Computed values

CHGNet 0.3.0 (machine-learned potential) gives Sr2CrReO6 (space group Fm-3m) (+1.5% biaxial strain in the (111) plane) a mean atomic volume of 12.7 Å3/atom.
PBE gives Na2Hf2O5 (space group P4/mmm) a mean atomic volume of 14.4 Å3/atom.
PBEsol gives SnCuNi₂ (space group F4̄3m) (at p = 6 GPa) a mean atomic volume of 12.5 Å3/atom. Experimentally, SnCuNi2 (Fm-3m) at ambient pressure has a volume of 13.05 Å³/atom (diffraction).
PBE predicts that ZrTiSr₂O₆ (space group P4/mmm) has a mean atomic volume of 13.3 Å3/atom.
PET-OMAD-S (machine-learned potential) gives Al₂PAs (space group R3m) a mean atomic volume of 21.6 Å3/atom.
PBEsol predicts that TiHfCs₂Br₆ (space group P3̄m1) has a mean atomic volume of 30.7 Å3/atom.
MACE-MPA-0 (machine-learned potential) predicts that C11b Ni₂Ta ((100) biaxial strain, ε = +0.75%) has a mean atomic volume of 13.5 Å3/atom. Measurements on unstrained Ni2Ta (I4/mmm) find a volume of 13.11 Å³/atom (diffraction).
r²SCAN gives GaScY₂N₄ (space group R3̄m) a mean atomic volume of 12.5 Å3/atom.
MACE-MPA-0 (machine-learned potential) gives In₂SeS (space group Pmn2₁) a mean atomic volume of 27.0 Å3/atom.
LDA predicts that TiSrO₂Se (space group Pmm2) (at p = 7.5 GPa) has a mean atomic volume of 15.2 Å3/atom.
rev-vdW-DF2 gives β-Pb3P2O8 (space group R-3m) (+2% biaxial strain in the (11-20) plane) a mean atomic volume of 13.9 Å3/atom. Experimentally, unstrained Pb3P2O8 (C2/c) has a volume of 13.94 Å³/atom (298 K, diffraction).
PBE+D3(BJ) gives beta-SiC ((001) biaxial strain, ε = -2%) a mean atomic volume of 10.1 Å3/atom. In the lab, unstrained SiC (F-43m) shows a volume of 10.35 Å³/atom (diffraction).